Calculations on orthorhombic Pt7Ni5 in Pmm2 (-2% (010) biaxial strain) with r2SCAN (remark: doubtful) yield an energy relative to the unstrained cell of 13.42 meV/atom and a mean in-plane stress, positive in tension of -7.695 GPa. With PBEsol, we obtain for CrB-type VB (-2.25% strain along [100], no Poisson relaxation) a density of states within about 0.2 eV of the Fermi level of 0.302 states/eV per atom, a mean Fermi velocity of 4.207 10⁵ m/s, an energy relative to the unstrained cell of 7.925 meV/atom and a uniaxial stress, positive in tension of -12.53 GPa. With PET-MAD-S 1.6 (machine-learned potential), we obtain for Ru2AgSn4 in R-3m a bulk modulus of 96 GPa. Calculations on MnBr2 in C2/m with optB86b-vdW yield a net moment of 0.00 μB per atom. With HSE06, we obtain for rhombohedral K2NaYCl6 in R-3 (-3% (0001) biaxial strain) a theoretical smallest direct gap of 6.838 eV, a median energy of the optical transitions of 11.25 eV, an energy relative to the unstrained cell of 6.337 meV/atom and a mean in-plane stress, positive in tension of -1.074 GPa. With HSE06, we obtain for tetragonal Ti3Cu2Al in P4/mmm a density of states within about 0.2 eV of the Fermi level of 0.754 states/eV per atom, an elastic constant C11 of 125.6 GPa, an elastic constant C12 of 135.5 GPa, an elastic constant C13 of 118.6 GPa, an elastic constant C33 of 162.7 GPa and an elastic constant C44 of 67.15 GPa. With PET-MAD-S 1.6 (machine-learned potential), we obtain for tetragonal Zr3W2 in I4/mmm a shear modulus (Hill average) of 15.31 GPa, a Young's modulus (Hill average) of 43.59 GPa, an elastic constant C11 of 113.3 GPa, an elastic constant C12 of 104.4 GPa, an elastic constant C13 of 73.31 GPa and an elastic constant C33 of 131.4 GPa. Calculations on monoclinic K2CaCd2Te4 in C2/m with MACE-MPA-0+D3(BJ) (machine-learned potential) yield a lowest optical phonon at the zone centre (negative if imaginary) of 38.33 cm⁻¹. Calculations on TiTaCo2Al4 in Pmm2 (+0.75% biaxial strain in the (010) plane) with PET-OMat-S (machine-learned potential) yield a volume of 14.5 Å³ per atom. With optB88-vdW, we obtain for ScTi3P2 in I4mm a volume of 15.6 Å³ per atom. With r2SCAN, we obtain for orthorhombic Ta2Al3 in Cmcm (at 20 GPa) a longest distance from Ta to its first shell of neighbours of 2.978 Å and a change in volume of -9.827 %. Calculations on monoclinic Cr3WTi2C6 in C2/m (-1.5% [010] uniaxial strain) with PBEsol+DMFT yield a largest lasting moment of a d shell in the paramagnet of 0.958 μB, a largest instantaneous moment of a d shell of 2.112 μB and a mass enhancement of the quasiparticles of 1.942. Calculations on tetragonal FeRuAg2O8 in I-4 with LDA (remark: doubtful: it includes the strain energy of another functional's geometry) yield an energy of formation of -0.88 eV per atom. Calculations on CrB-type TaB (+0.5% (001) biaxial strain) with r2SCAN yield a volume of 11.3 Å³ per atom. Measurements on unstrained TaB (Cmcm) find a volume of 11.21 Å³/atom (diffraction). Calculations on a 2D slab of MoReSe4 with WC yield a density of states within about 0.2 eV of the Fermi level of 0.429 states/eV per atom. With r2SCAN, we obtain for delafossite CuInO2 in R-3m (+1.12% shear deformation between [0001] and [11-20]) an energy relative to the unstrained cell of 0.101 meV/atom and a shear stress of 0.212 GPa.